r2SCAN meta-GGA predicts that Al3 Au1 Ca3 Sn2 (P-62m, no. 189) has a volume of 23.0 Å³ per atom.
r2SCAN meta-GGA gives Pr3 Sn1 (Pm-3m, no. 221) a volume of 31.1 Å³ per atom. Experiment gives it a volume of 31.06 Å³/atom (diffraction).
r2SCAN+rVV10 predicts that Ag1 Te4 Ti2 (P2/m, no. 10) has a volume of 26.2 Å³ per atom.
r2SCAN meta-GGA predicts that Cu1 Li4 O3 (Cc, no. 9) has a volume of 9.7 Å³ per atom.
r2SCAN meta-GGA predicts that Y2IrAs (Amm2) has a volume of 21.9 Å³ per atom.
r2SCAN meta-GGA predicts that Pd8 Sr3 Y1 (R3m, no. 160) has a volume of 19.8 Å³ per atom.
r2SCAN meta-GGA predicts that Cu4 Sn4 Sr3 (I-43m, no. 217) has a volume of 24.0 Å³ per atom.
r2SCAN meta-GGA predicts that Au2 La1 Pd1 (Pmmn, no. 59) has a volume of 20.9 Å³ per atom.
r2SCAN meta-GGA predicts that Ba1 Cu2 P2 Yb1 (P-3m1, no. 164) has a volume of 20.2 Å³ per atom.
r2SCAN+rVV10 gives Gd1 P2 Se6 Tl1 (P2_1, no. 4) a volume of 26.1 Å³ per atom.
r2SCAN meta-GGA gives Na2 S6 Se1 V3 (Amm2, no. 38) a volume of 18.2 Å³ per atom.
r2SCAN+rVV10 gives Na3 Pa1 Sc2 Te6 (C2/m, no. 12) a volume of 29.6 Å³ per atom.